Computed values

PBE+D3 predicts that triclinic AgBiP2S6 (P-1, no. 2) has a formation energy per atom of -0.3 eV per atom. GGA-PBE gives Sc5Ga3 (P63/mcm) a formation energy per atom of -0.5 eV per atom. Experimentally, it has a formation enthalpy of -475.2 kJ/mol (powder, 298 K, direct synthesis calorimetry). PBE+D3 predicts that rhombohedral Rh2O3 (rhodium(III) oxide) (R-3c, no. 167) has a formation energy per atom of -0.7 eV per atom. Measurements on Rh2O3 (phase not stated) find a formation enthalpy of -91.5 kcal/mol (298 K). optB86b-vdW gives C15 TaCo2 a formation energy per atom of -0.2 eV per atom. revPBE+D3 predicts that rhombohedral SnP2S6 (R3, no. 146) has a formation energy per atom of -0.3 eV per atom. RPA gives rhodochrosite (manganese carbonate) (structure from r2SCAN with a Hubbard U correction) (remark: from α-Mn and O₂ molecules) a formation energy per atom of -1.8 eV per atom. Experiment gives MnCO3 (R-3c) a formation enthalpy of -895 kJ/mol (MgCO3 type, 298 K). vdW-DF2 predicts that ThOSe (P4/nmm) has a formation energy per atom of -3.1 eV per atom. r²SCANh gives tetragonal TmAu2 (I4/mmm, no. 139) a formation energy per atom of -1.0 eV per atom. vdW-DF3-opt2 predicts that alpha-manganese arsenide (P63/mmc, no. 194) has a formation energy per atom of -0.2 eV per atom. When MnAs (P63/mmc) is measured, the formation enthalpy is -14 kcal/mol (298 K). r²SCAN+D3 gives α-MnMoO4 (C2/m) (remark: D3 may have made this false) a formation energy per atom of -2.2 eV per atom. Experimentally, it has a formation enthalpy of -290.7 kcal/mol (298 K). GGA-PBEsol gives tetragonal CoSb2O6 (cobalt antimonate) (P42/mnm, no. 136) a formation energy per atom of -1.3 eV per atom. HSE gives monoclinic NaBa2Cu3S5 (C2/m, no. 12) a formation energy per atom of -1.2 eV per atom. GGA-PBEsol gives montebrasite (LiAl(PO4)(OH)) a formation energy per atom of -2.4 eV per atom. GGA-PBEsol predicts that K3NaSn3Se8 (P4/nbm) has a formation energy per atom of -0.8 eV per atom. HSE predicts that orthorhombic CsCeCdSe3 (Cmcm, no. 63) has a formation energy per atom of -1.6 eV per atom. vdW-DF3-opt2 predicts that Rb2CuCl4 (Cmce) has a formation energy per atom of -1.5 eV per atom.